DFT results

Within BLYP, the (112̄0) surface plane of La₂UO₆ (space group #164) (5.9 Å film) is found to have a surface energy of 0.50 J/m^2.
Fe₆MgGe₆ (space group #191) was studied in PBEsol, where its density of states within about 0.4 eV of the Fermi energy equals 0.815 states/eV per atom, its degree of spin polarisation around EF equals -51.21 % and its largest local magnetic moment (spin contribution) equals 1.300 μ_B. As measured, Fe6MgGe6 (P6/mmm) has an ordered moment of 1.59 μB (for Fe, powder neutron diffraction).
Sn₂Rh (space group #140) was studied in mBEEF, where its density of states within about 0.4 eV of the Fermi energy equals 0.362 states/eV per atom.
Within HSE06, the (100) surface plane of Pt₃BaAs (space group #63) (12.7 Å film) (remark: doubtful: it includes the strain energy of another functional's geometry) is found to have a surface energy of 0.82 J/m^2.
Ni_{Si}[0] in Ni₂Pt₂GeSi (space group #99) (24-atom cell, from the pure elements) was studied in PBEsol, where its formation energy equals 2.71 eV.
V_{Hf}[0] (site 2 of 2) in TiHf₃C₄ (space group #47) (32-atom cell, from the pure elements) was studied in r2SCAN, where its formation energy equals 9.62 eV.
Fe substituting for W in SrWO4 (space group C2/c) (1 in 4) was studied in evGW0@r2SCAN, where its calculated largest energy gap near the Fermi level equals 4.626 eV and its calculated energy separation between the highest filled and lowest empty states equals 4.626 eV.
Within r2SCAN, a neutral Zr vacancy in Zr (space group Fm-3m) (27-atom cell) is found to have an average outward movement of the atoms coordinating the defect site of 0.034 Å and a greatest distance moved by any host atom of 0.259 Å.
Within PBEsol, a (112̄0) thin film of MoTiC (about 8 Å thick, with Al for the outermost Ti) is found to have an average distance from each atom to its closest neighbor of 2.029 Å, a separation of the outermost nuclei along the surface normal of 6.023 Å and a first-neighbor distance from a substitutional site to the film's host atoms of 2.055 Å.
Within PBEsol+D3, Ge substituting for P in GaAlPAs (space group P3m1) (1 in 9) (remark: doubtful: it includes the strain energy of another functional's geometry) is found to have a ΔE_sub of 1.88 eV.
Within SevenNet-0 (machine-learned potential), the (010) surface plane of GaNi₂AgF₈ (space group #65) (10.1 Å film) is found to have a surface energy of 0.28 J/m^2.
Al₄Cu₃Mn (space group #123) was studied in r2SCAN, where its formation energy from the elements equals -0.24 eV/atom.